First-principles data

crystal, symmetry, method, bulk modulus [GPa], lab value
PdPtF8 (palladium platinum fluoride), C2, r²SCAN+rVV10, 49, -
alpha-GeSe, Pnma, r²SCAN+rVV10, 29, bulk modulus 37.9 GPa
Ta2BS2, R-3m, r²SCAN+rVV10, 75, -
Zr4SnS8 (zirconium tin sulfide), R-3m, r2SCAN meta-GGA, 43, -
LaCoC2, Amm2, r2SCAN meta-GGA, 155, -
Be9Sc2N8, P63/mmc, r2SCAN meta-GGA, 216, -
K8Sr8Sn8HCl39, P1, r²SCAN+rVV10, 27, -
Mg2AuO2Cl, R-3m, r2SCAN meta-GGA, 93, -
BaLaMgSbO6, Pc, r2SCAN meta-GGA, 134, -
MgSc2Se4 (magnesium scandium selenide), P6122, r2SCAN meta-GGA, 63, -
WNiPt intermetallic, P21/m, r2SCAN meta-GGA, 293, -
BaSc2Te4 (barium scandium telluride), P2/m, r2SCAN meta-GGA, 35, -
YScN2, R-3m, r2SCAN meta-GGA, 187, -
MgNbO3 (magnesium niobium oxide), R3c, r2SCAN meta-GGA, 185, -
Tl3ScIn2Se6 (thallium scandium indium selenide), I4/mcm, r²SCAN+rVV10, 32, -
cubic Laves phase ZrMo2, -, r2SCAN meta-GGA, 196, "bulk modulus 200.4 GPa (C15, sample with 5% Mo second phase, 0.7% porosity, ultrasonic velocities)"
Sc2Ti6WN9, P1, r2SCAN meta-GGA, 278, -
YBO3, R-3c, r2SCAN meta-GGA, 148, "YBO3 (monoclinic pseudo-vaterite, C2/c): bulk modulus 164 GPa (high-pressure powder XRD)"
Ca15Ge8SiO32, P1, r2SCAN meta-GGA, 86, -
Al2Te3 (aluminum telluride), Cc, r2SCAN meta-GGA, 26, -
KNa2SbO4, P2/c, DFT (PBEsol), 70, -
Ti2VO5 (titanium vanadium oxide), C2/c, r²SCAN+U, 189, -
NdOsSi3, I4mm, r2SCAN meta-GGA, 129, -
GaAl(BO3)2, R-3, r2SCAN meta-GGA, 221, -
Ni4Pt4Cu6Sb5 (nickel platinum copper antimonide), I-4, r2SCAN meta-GGA, 126, -
Cu2CdGeSeS3, Cm, r2SCAN meta-GGA, 74, -
Sr2Mg3Se5 (strontium magnesium selenide), R-3m, r²SCAN+rVV10, 58, -
ordered Ge0.5Si0.5O2, C2, r2SCAN meta-GGA, 29, -
GaSnSbO6, P42nm, r2SCAN meta-GGA, 213, -
quaternary Heusler MnCoNiSn, -, r2SCAN meta-GGA, 154, -
Bi6TeO12, R-3, r²SCAN+rVV10, 86, -
Ru3BiSb5 (ruthenium bismuth antimonide), Pc, r²SCAN+rVV10, 126, -